Calculated properties

compound  symmetry  case  functional  remark  result  lab value
AsBeLi  P6₃mc, hexagonal  -  r²SCAN  -  volume 13.4 Å³/atom  AsBeLi (P4/nmm): volume 14.57 Å³/atom (diffraction)
Ge₆SiSn  P3m1, trigonal  Bi at the Ge position (site 8 of 12), 1 of 36 replaced  optB88-vdW  doubtful: it includes the strain energy of another functional's geometry  substitution energy 1.06 eV  -
AgCoF₄  Cmmm, orthorhombic  Zn at the Co position, 1 of 4 replaced  r²SCAN  not the ground state  lattice constant a 7.138 Å; lattice constant b 7.332 Å; lattice constant c 3.128 Å; mean distance from the doped site to its 6 nearest neighbours 2.050 Å; change in volume per atom -0.680 %  -
CsH₄KPd(100)  I4̄m2, tetragonal  9.1 Å slab  HISS+SOC  -  electron affinity 1.49 eV  -
AuCuHfIn  -  (110) thin film, ~9 Å thick, outermost Cu replaced by Ag  HSE06  -  density of states within about 0.2 eV of the Fermi level 0.322 states/eV per atom  -
AuZn  P2₁3, cubic  -  r²SCAN+SOC  doubtful  density of states within about 0.2 eV of the Fermi level 0.246 states/eV per atom  -
Ge₄Mo₂Si₂W(010)  Fmm2, orthorhombic  12.1 Å slab  r²SCAN  -  work function 4.65 eV  -
TiNi3Si4  Pm  neutral Si vacancy (site 2 of 4), 32-atom cell  vdW-DF2  -  density of states within about 0.4 eV of the Fermi level 0.568 states/eV per atom  -
Ge₃Ti₄W(101)  I4/mcm, tetragonal  4.5 Å slab  PBEsol  -  surface energy 2.06 J/m2  -
PtS₆Sn₂  C2/m, monoclinic  -  GLLB-SC  -  hole mass (harmonic mean over directions) 0.777 m_e  -
4H-CSi  -  As at the C position (site 2 of 2), 1 of 36 replaced  r²SCAN  -  lattice constant a 3.099 Å; lattice constant c 10.15 Å; mean distance from the doped site to its 4 nearest neighbours 2.206 Å; change in volume per atom 2.140 %  -
Al₂OY₄  -  (100) thin film, film thickness ~11 Å, plane indexed on the ordered lattice, In replacing the outermost Y atoms  PBEsol  -  work function 3.50 eV  -
lithium niobate-type MgO₃Ti  -  Na at the Ti position, 1 of 8 replaced  HSE06  -  theoretical widest gap near the Fermi level 2.431 eV; theoretical gap between filled and empty levels 2.088 eV; net spin moment of the cell 3 μB; largest spin moment on one atom 0.644 μB  undoped MgO3Ti (geikielite, R-3): band gap 3.7 eV
As₂MoSc₆  P6̄2m, hexagonal  -  r²SCAN+SOC  -  density of states within about 0.2 eV of the Fermi level 0.579 states/eV per atom  -
Al₂Fe  Fd3̄m, cubic  -  r²SCAN  -  density of states within about 0.4 eV of the Fermi level 0.602 states/eV per atom  -
zircon-type O₄ScV  -  S at the O position, 1 of 24 replaced  OFR2  -  theoretical widest gap near the Fermi level 2.095 eV; theoretical gap between filled and empty levels 2.095 eV  undoped O4ScV (I41/amd): optical gap 3.49 eV (77 K, lowest band of the luminescence excitation spectrum)
Ir2Rh  P-3m1  -  LDA  -  density of states within about 0.2 eV of the Fermi level 1.022 states/eV per atom; mean Fermi velocity 6.169 10⁵ m/s  -
AuGe₂Zr  P4/nmm, tetragonal  Si at the Ge position (next to 4 Ge and 4 Zr), 1 of 16 replaced  r²SCAN  -  lattice constant a 3.902 Å; lattice constant c 9.490 Å; mean distance from the doped site to its 8 nearest neighbours 2.806 Å; change in volume per atom -0.383 %  -
S₂Zr(001)  Fd3̄m, cubic  12.9 Å slab  PBEsol  -  ionization energy 5.82 eV  S2Zr (P-3m1): ionisation energy 6.9 eV (single crystal, (001) face, photoemission threshold)
CdO₇Zn₆  C2, monoclinic  neutral O monovacancy (site 2 of 4), 28-atom supercell, referenced to the pure elements  SevenNet-0+D3(BJ) (machine-learned potential)  -  formation energy 4.56 eV  -
PdTi₅  P4/mmm, tetragonal  neutral Ti interstitial, supercell of 24 atoms  PBEsol  -  density of states within about 0.4 eV of the Fermi level 1.129 states/eV per atom  -
AgPPd₅  P4/mmm, tetragonal  Cd at the Ag position, 1 of 4 replaced  HSE06  -  density of states within about 0.4 eV of the Fermi level 0.317 states/eV per atom  -
KBa2BiO  P2/m  -  RS-DDH  -  theoretical widest gap near the Fermi level 0.742 eV; theoretical gap between filled and empty levels 0.742 eV  -
AgCl₂Li  I4̄2d, tetragonal  Se at the Cl position, 1 of 16 replaced  PBEsol  -  net spin moment of the cell 1 μB; largest spin moment on one atom 0.257 μB  -
AuCo₄Nb  F4̄3m, cubic  -  PBEsol  -  density of states within about 0.4 eV of the Fermi level 1.334 states/eV per atom; spin polarisation near the Fermi level -52.47 %; largest spin moment on one atom 0.925 μB  -
Ca₄ScTe₈Y₃  R3̄m, rhombohedral  neutral Ca-on-Te antisite (next to 3 Ca, 1 Sc and 2 Y), supercell of 32 atoms  HISS  -  density of states within about 0.4 eV of the Fermi level 0.382 states/eV per atom  -
Cd₃Mg₂Se₅  Cm, monoclinic  Sb at the Se position (site 1 of 5), 1 of 15 replaced  r²SCAN+D3(BJ)  -  net spin moment of the cell 1 μB; largest spin moment on one atom 0.304 μB  -
NiSbTe(001)  P2₁3, cubic  12.5 Å slab  r²SCAN  -  work function 4.64 eV  -
AlAs₂Hf₆  P6̄2m, hexagonal  -  PBEsol  -  density of states within about 0.4 eV of the Fermi level 0.380 states/eV per atom; shear modulus (Hill average) 73.52 GPa; Young's modulus (Hill average) 187.2 GPa; elastic constant C11 241.1 GPa; elastic constant C12 96.76 GPa; elastic constant C13 94.52 GPa  -
Cd₂HgTe₃(100)  Pmn2₁, orthorhombic  9.2 Å slab  PBEsol  -  ionization energy 5.14 eV  -
C₃LuSc₃  Cc, monoclinic  -  PBEsol  -  transverse speed of sound in a polycrystal 3.299 km/s; elastic Debye temperature 458.4 K  -
FeNi₅Pd₂(100)  I4/mmm, tetragonal  3.6 Å slab  r²SCAN  -  net magnetic moment 0.99 μB/atom  -